r2SCAN run on NbS (niobium(II) sulfide) in P-6m2 finished: average volume per atom = 16 Å3/atom; vs measured: volume 15.55 Å³/atom (diffraction)